Computed values

With r2SCAN meta-GGA, we obtain for double perovskite barium magnesium tungstate a compression modulus of 135 GPa. Experiment gives it a bulk modulus of 137 GPa (powder, high-pressure equation of state).
Calculations on CaNb4O6 (P4/mmm) with r2SCAN meta-GGA yield a compression modulus of 202 GPa.